First-principles data

| Formula | Space group | Functional | Cell volume per atom [Å^3/atom] | experiment |
|---|---|---|---|---|
| orthorhombic ruthenium sesquisilicide | - | BEEF-vdW | 14 | volume 13.45 Å³/atom (diffraction) |
| hexagonal molybdenum germanide (Mo$_5$Ge$_3$) | P6$_3$/mcm, #193 | r2SCAN+D3 | 15 | - |
| C14 HfAl$_2$ | P6$_3$/mmc, #194 | LDA | 16 | - |
| trigonal Bi$_4$GeTe$_7$ | P$\bar{3}$m1, #164 | r2SCANh | 35 | - |
| orthorhombic rhodium silicide (Rh$_2$Si) | Pnma, #62 | rVV10 | 14 | - |
| CaTaO2N | Pmc21 | rVV10 | 13 | - |
| cubic intermetallic Ni$_2$MnIn | Fm$\bar{3}$m, #225 | MS2 | 13 | volume 13.96 Å³/atom (diffraction) |
| tetragonal iron germanide (Fe$_2$Ge$_3$) | P$\bar{4}$c2, #116 | revPBE+D3 | 13 | - |
| orthorhombic Ruddlesden–Popper La4310 | Cmce, #64 | revPBE+D3 | 12 | volume 12.16 Å³/atom (diffraction) |
| tetragonal Ba$_2$Cu$_3$O$_4$Cl$_2$ | I4/mmm, #139 | r2SCAN+D3 | 19 | volume 19.10 Å³/atom (diffraction) |
| monoclinic Li$_2$WO$_3$(TeO$_3$) | P2$_1$/c, #14 | PBE | 13 | volume 12.21 Å³/atom (293 K, diffraction) |
| α-beryllium hydride | Ibam, #72 | PET-OMat (a learned potential that was trained on PBE), at its own relaxed structure and not DFT's | 8 | volume 8.09 Å³/atom (diffraction) |
| rhombohedral perovskite cesium germanium iodide | - | vdW-DF2 | 49 | volume 42.79 Å³/atom (293 K, diffraction) |
| spinel mercury chromium selenide | - | LDA | 21 | - |
| cubic Cd$_4$As$_2$I$_3$ | Pa$\bar{3}$, #205 | B3LYP | 34 | volume 30.46 Å³/atom (diffraction) |
| PrNi | Cmcm | revPBE+D3 | 21 | volume 22.06 Å³/atom (diffraction) |
| RhSi | P21/c | r2SCAN0 | 13 | volume 13.04 Å³/atom (diffraction) |
| Mo2BC | Cmcm | r2SCAN+D4 | 10 | - |
| orthorhombic Gd$_4$GaSbS$_9$ | Aea2, #41 | PBE | 23 | volume 22.16 Å³/atom (293 K, diffraction) |
| Na2CdGe2Se6 | Cc | r2SCAN+D3 | 27 | volume 27.11 Å³/atom (296 K, diffraction) |
| spinel cadmium chromium selenide | Fd$\bar{3}$m, #227 | RPBE | 24 | volume 22.12 Å³/atom (diffraction) |
| A15 V$_3$Ge | Pm$\bar{3}$n, #223 | OFR2 | 13 | volume 13.65 Å³/atom (diffraction) |
| Co2VGa | Fm-3m | OFR2 | 12 | volume 12.08 Å³/atom (diffraction) |
| cubic Fe$_3$Al$_2$Si$_3$O$_{12}$ | Ia$\bar{3}$d, #230 | vdW-DF2 | 10 | volume 9.54 Å³/atom (100 K, diffraction) |